DFT results

At the hybrid DFT (HSE06) level, V$_{2}$LuLaO$_{8}$ (I$\bar{4}$m2) (at the lattice parameters of LuInV$_{2}$O$_{8}$) shows a calculated smallest direct gap of 4.765 eV.

According to DFT-PBEsol, nickel germanide (P2$_{1}$3) (at the lattice parameters of RhGe) has a mean distance to the nearest neighbour of 2.449 Å and a mean distance from the Ni site to its 13 nearest neighbours of 2.771 Å.

According to DFT (r2SCAN), PtSi$_{2}$ (Fm$\bar{3}$m) (remark: without LO-TO splitting) has a highest zone-center phonon frequency of 301 cm⁻¹.

At the DFT (LDA) level, sperrylite (platinum diarsenide) shows a volume of 17.5 Å³ per atom. Experimentally, it has a volume of 17.70 Å³/atom (diffraction).